Calculated properties

Crystal; Space group; Case; Method; Result; measured
YTaC2; R-3m; -; r²SCAN; "lattice constant a 3.297 Å; length of lattice vector c 16.77 Å; calculated density 9.275 g cm⁻³; ⟨dNN⟩ 2.311 Å"; -
trigonal Ca₂YS₃; P3̄m1; -3% axial strain in the [0001] direction; r²SCAN; "lattice constant a 3.995 Å; length of lattice vector c 9.518 Å; calculated density 3.348 g cm⁻³; ⟨dNN⟩ 2.790 Å; shortest S–neighbor distance in the first coordination shell 2.779 Å; longest S bond length in the first coordination shell 2.819 Å"; -
KNaAg2Se2; P-3m1; -; HSE; "lattice constant a 4.535 Å; length of lattice vector c 8.462 Å; calculated density 4.801 g cm⁻³; ⟨dNN⟩ 2.857 Å"; -
RuPb2; I4/mcm; at 4.5 GPa; r²SCAN; "lattice constant a 6.558 Å; length of lattice vector c 5.846 Å; calculated density 13.62 g cm⁻³; ⟨dNN⟩ 2.851 Å; shortest Ru–neighbor distance in the first coordination shell 2.851 Å; longest Ru bond length in the first coordination shell 2.923 Å"; -
Li2CuSn; F-43m; -; GGA-PBEsol; "lattice constant a 6.215 Å; calculated density 5.426 g cm⁻³; ⟨dNN⟩ 2.691 Å"; a = 6.282 Å (powder X-ray diffraction)
orthorhombic SnCGeSi₅; Pmm2; -; r²SCAN; "lattice constant a 3.779 Å; unit cell dimension b 7.601 Å; length of lattice vector c 5.327 Å; calculated density 3.731 g cm⁻³; ⟨dNN⟩ 2.203 Å; shortest Ge–neighbor distance in the first coordination shell 2.182 Å"; -
Ruddlesden–Popper Sr₃Ti₂O₇; I4/mmm; -; HSE; "lattice constant a 3.896 Å; length of lattice vector c 20.32 Å; calculated density 5.068 g cm⁻³; ⟨dNN⟩ 2.106 Å"; a = 3.9 Å (Ruddlesden-Popper n=2)
tetragonal NaMgAs; P4/nmm; -; r²SCAN; "lattice constant a 4.386 Å; length of lattice vector c 7.100 Å; calculated density 2.972 g cm⁻³; ⟨dNN⟩ 2.773 Å"; a = 4.417, c = 7.13 Å (diffraction)
trigonal Ti₂ZrS₄Se₂; P3m1; -; r2SCAN+D3(BJ); "lattice constant a 3.543 Å; length of lattice vector c 17.55 Å; calculated density 4.117 g cm⁻³; ⟨dNN⟩ 2.497 Å; shortest S–neighbor distance in the first coordination shell 2.423 Å; longest S bond length in the first coordination shell 2.521 Å"; -
2H-TaSe₂; P6₃/mmc; +0.8% axial strain in the [11̄00] direction; r2SCAN+D3(BJ); "lattice constant a 3.466 Å; length of lattice vector c 12.96 Å; calculated density 8.389 g cm⁻³; ⟨dNN⟩ 2.591 Å; shortest Se–neighbor distance in the first coordination shell 2.591 Å; longest Se bond length in the first coordination shell 2.599 Å"; "unstrained TaSe2 (2H, P63/mmc): density 8.66 g/cm³; unstrained TaSe2 (P63/mmc): a = 3.436 Å (powder XRD)"
rhombohedral ordered PbSe₀.₅Te₀.₅; R3̄m; under biaxial strain of -1.5% in the (0001) plane; r²SCAN; "lattice constant a 4.427 Å; length of lattice vector c 44.68 Å; calculated density 8.158 g cm⁻³; ⟨dNN⟩ 3.144 Å; shortest Te–neighbor distance in the first coordination shell 3.229 Å; longest Te bond length in the first coordination shell 3.233 Å"; -
orthorhombic ZrVW; Imma; -; r²SCAN; "lattice constant a 5.264 Å; unit cell dimension b 5.330 Å; length of lattice vector c 7.464 Å; calculated density 10.34 g cm⁻³; ⟨dNN⟩ 2.790 Å; mean bond length at the V site for 6-fold coordination 2.651 Å"; -
tetragonal RbBaSb; P4/nmm; -; r²SCAN; "lattice constant a 6.012 Å; length of lattice vector c 8.552 Å; calculated density 3.701 g cm⁻³; ⟨dNN⟩ 3.640 Å"; -
tetragonal ZrTi₂N₃; P4/mmm; -; r²SCAN; "lattice constant a 3.099 Å; length of lattice vector c 13.10 Å; calculated density 6.042 g cm⁻³; ⟨dNN⟩ 2.126 Å"; -
tetragonal Be₂SnSiP₄; I4̄; -; r²SCAN; "lattice constant a 5.262 Å; length of lattice vector c 10.54 Å; calculated density 3.286 g cm⁻³; ⟨dNN⟩ 2.230 Å; shortest P–neighbor distance in the first coordination shell 2.173 Å; longest P bond length in the first coordination shell 2.488 Å"; -
rhombohedral LaPd₂Ga; R3̄m; -; r²SCAN; "lattice constant a 4.409 Å; length of lattice vector c 14.78 Å; calculated density 8.437 g cm⁻³; ⟨dNN⟩ 2.734 Å"; -
triclinic GaSeH; P1; -; rVV10; "lattice constant a 3.838 Å; unit cell dimension b 3.840 Å; length of lattice vector c 10.16 Å; calculated density 3.834 g cm⁻³; ⟨dNN⟩ 1.911 Å"; -
trigonal ordered Sn₀.₀₆₂₅Ge₀.₇₅Si₀.₁₈₇₅; P3m1; -; r²SCAN; "lattice constant a 4.009 Å; length of lattice vector c 26.36 Å; calculated density 4.863 g cm⁻³; ⟨dNN⟩ 2.440 Å; shortest Si–neighbor distance in the first coordination shell 2.396 Å; longest Si bond length in the first coordination shell 2.440 Å"; -
trigonal ordered WSe₁.₅Te₀.₅; P3m1; under biaxial strain of -3% in the (0001) plane; r2SCAN+rVV10; "lattice constant a 3.255 Å; length of lattice vector c 13.61 Å; calculated density 9.733 g cm⁻³; ⟨dNN⟩ 2.548 Å; shortest Te–neighbor distance in the first coordination shell 2.693 Å; longest Te bond length in the first coordination shell 2.693 Å"; -
CaHgO2; P63/mmc; -; r²SCAN; "lattice constant a 3.585 Å; length of lattice vector c 12.54 Å; calculated density 6.484 g cm⁻³; ⟨dNN⟩ 2.081 Å"; -
monoclinic ordered In₀.₇₅Al₀.₂₅Sb; Pm; -; r²SCAN; "lattice constant a 7.496 Å; unit cell dimension b 4.554 Å; length of lattice vector c 7.882 Å; calculated density 5.298 g cm⁻³; ⟨dNN⟩ 2.755 Å; conventional-cell β 90.02 deg"; -
monoclinic MoOBr₂I₂; C2/m; -; r2SCAN+rVV10; "lattice constant a 13.15 Å; unit cell dimension b 3.747 Å; length of lattice vector c 9.148 Å; calculated density 5.236 g cm⁻³; ⟨dNN⟩ 2.354 Å; conventional-cell β 132.3 deg"; -
monoclinic AgGaBr₄; C2; -; r²SCAN; "lattice constant a 8.609 Å; unit cell dimension b 10.79 Å; length of lattice vector c 6.088 Å; calculated density 4.130 g cm⁻³; ⟨dNN⟩ 2.407 Å; mean bond length at the Ag site for 4-fold coordination 2.709 Å"; -
orthorhombic ordered AlAs₀.₂₅Sb₀.₇₅; Amm2; under 3 GPa pressure; r²SCAN; "lattice constant a 4.220 Å; unit cell dimension b 8.445 Å; length of lattice vector c 11.93 Å; calculated density 4.283 g cm⁻³; ⟨dNN⟩ 2.538 Å; shortest Al–neighbor distance in the first coordination shell 2.473 Å"; -